rVV10 run on C6H16I2N2Pd in C2/c, no. 15, under 3 GPa pressure finished: atomic volume = 9 Å³/atom; vs observed: C6H16I2N2Pd (C2/c) at ambient pressure: volume = 10.84 Å³/atom (100 K, diffraction)
MS1 run on Pt5AgP in P4/mmm, no. 123 finished: atomic volume = 15 Å³/atom